monoclinic Au2AgCuIn2 [C2]; PBEsol (remark: without LO-TO splitting); maximum zone-center phonon frequency (no LO-TO splitting): 225 1/cm
wurtzite zinc telluride; PET-OMAD-S (machine-learned potential); cell volume per atom: 28.0 Å³/atom; vs measured: volume = 27.59 Å³/atom (diffraction)